Computed values

Within PBE0+SOC, Mg7CdGe4O16 (P2/m, #10) (far pair) is found to have a calculated largest gap near EF of 4.805 eV and a calculated energy gap between occupied and unoccupied states of 4.805 eV.
Within DSH, a neutral tellurium-on-silver antisite defect in AgAlSiTe4 (I-4, #82) (35-atom cell) is found to have a calculated largest gap near EF of 0.891 eV, a calculated energy gap between occupied and unoccupied states of 0.891 eV, a total magnetic moment per cell of 1 μB and a maximum local spin moment of 0.356 μB.
Within HSE, BaCu2GeS4 (P3121, #152) is found to have a calculated largest gap near EF of 2.392 eV and a calculated energy gap between occupied and unoccupied states of 2.392 eV. As measured, it has a band gap of 2.47 eV (powder).
Within GW (G0W0 from HSE06), M'-YTaO4 (P2/c) is found to have a calculated largest gap near EF of 6.339 eV and a calculated energy gap between occupied and unoccupied states of 6.339 eV. As measured, it has a band gap of 5.1 eV (powder, absorption edge and luminescence excitation).
Within GGA-PBEsol, a manganese-on-lithium substitution (site 2 of 2) in defect antifluorite Li6CoO4 (8.33% Mn) is found to have a calculated largest gap near EF of 0.316 eV and a calculated energy gap between occupied and unoccupied states of 0.316 eV.
Within HSE, BeCd3S4 (I-42m, #121) is found to have a calculated largest gap near EF of 2.719 eV and a calculated energy gap between occupied and unoccupied states of 2.719 eV.
Within GGA-PBEsol, sodium hexatitanate (Na2Ti6O13) (C2/m, #12) is found to have a calculated largest gap near EF of 3.079 eV and a calculated energy gap between occupied and unoccupied states of 3.079 eV. Experimentally, it has a band gap of 3.5 eV (powder).
Within HSE, a neutral gallium vacancy (site 4 of 4) in Ga2AlP2As (Pmm2, #25) (24-atom cell) is found to have a calculated largest gap near EF of 1.371 eV and a calculated energy gap between occupied and unoccupied states of 0.000 eV.
A neutral arsenic-on-antimony antisite defect (site 2 of 2) in ordered AlAs0.75Sb0.25 (P3m1, #156) (64-atom cell) was studied in LDA, where its calculated largest gap near EF equals 0.494 eV and its calculated energy gap between occupied and unoccupied states equals 0.494 eV.
Within DSH, a cadmium-on-nickel substitution in barium nickelate (BaNiO3) (P63mc, #186) (1 in 6) (remark: doubtful: the cells may be in different spin or electronic states, so their differences needn't come from the stated change) is found to have a calculated largest gap near EF of 0.942 eV and a calculated energy gap between occupied and unoccupied states of 0.761 eV.
A calcium-on-tin substitution in cadmium orthostannate (Cd2SnO4) (Pbam, #55) (1 in 4) was studied in AK13, where its calculated largest gap near EF equals 1.700 eV and its calculated energy gap between occupied and unoccupied states equals 0.000 eV.
Within HSE, a silicon-on-arsenic substitution in FrK2As (Fm-3m, #225) (1 in 8) (remark: doubtful) is found to have a calculated largest gap near EF of 0.502 eV and a calculated energy gap between occupied and unoccupied states of 0.502 eV.
CdSiN2 (I-42d, #122) was studied in mBEEF, where its calculated largest gap near EF equals 2.282 eV and its calculated energy gap between occupied and unoccupied states equals 2.282 eV.
Within LC-ωPBE, Ba3NiO4 (R-3c) is found to have a calculated largest gap near EF of 8.825 eV, a calculated energy gap between occupied and unoccupied states of 8.825 eV and a maximum local spin moment of 1.470 μB.
LaCoN3 (C2/m, #12) was studied in GGA-PBEsol, where its calculated largest gap near EF equals 0.432 eV and its calculated energy gap between occupied and unoccupied states equals 0.432 eV.
A tin-on-silicon substitution in chalcopyrite-type zinc silicon phosphide (10% Sn) was studied in HSE03, where its calculated largest gap near EF equals 1.864 eV and its calculated energy gap between occupied and unoccupied states equals 1.864 eV. Experiment gives undoped ZnSiP2 (chalcopyrite, I-42d) a band gap of 2.07 eV.
Within DSH, In3Al4N7 (Imm2, #44) is found to have a calculated largest gap near EF of 2.367 eV and a calculated energy gap between occupied and unoccupied states of 2.367 eV.
A neutral aluminum-on-sulfur antisite defect (site 3 of 3) in aluminium sulphide (Al2S3) (C2/m, #12) (60-atom cell) was studied in DD-RSH-CAM, where its calculated largest gap near EF equals 1.411 eV, its calculated energy gap between occupied and unoccupied states equals 1.411 eV, its total magnetic moment per cell equals 1 μB and its maximum local spin moment equals 0.168 μB. Measurements on undoped Al2S3 (P61) find a band gap of 4.1 eV.
Within HISS, Cd2HgTe3 (C2, #5) is found to have a calculated largest gap near EF of 1.573 eV and a calculated energy gap between occupied and unoccupied states of 1.573 eV.
Within revM06, a neutral tellurium vacancy in Zr2SnSiTe2 (P-4m2, #115) (24-atom cell) (remark: doubtful) is found to have a calculated largest gap near EF of 1.199 eV and a calculated energy gap between occupied and unoccupied states of 1.199 eV.
Within HSE, Fe substituting for Mg in Mg2GeO4 (Fd-3m) (1 in 16) is found to have a calculated largest gap near EF of 2.678 eV, a calculated energy gap between occupied and unoccupied states of 2.678 eV, a total magnetic moment per cell of 4 μB and a maximum local spin moment of 3.589 μB. In experiments on Mg2GeO4 (spinel, Fd-3m), the optical gap is 5.1 eV (film, spectroscopic ellipsometry).
Within HSE, Zn substituting for Ca in orthorhombic CaTiO3 (Pnma) (1 in 8) is found to have a calculated largest gap near EF of 4.199 eV and a calculated energy gap between occupied and unoccupied states of 4.199 eV. Experimentally, undoped CaTiO3 (Pnma) has a band gap of 3.3 eV (powder, diffuse reflectance).
CaHfV2O8 (I-4m2, #119) was studied in HSE, where its calculated largest gap near EF equals 4.025 eV and its calculated energy gap between occupied and unoccupied states equals 4.025 eV.
An indium-on-boron substitution in SrB2PtO6 (R-3, #148) (1 in 8) was studied in HSE, where its calculated largest gap near EF equals 3.736 eV and its calculated energy gap between occupied and unoccupied states equals 3.736 eV.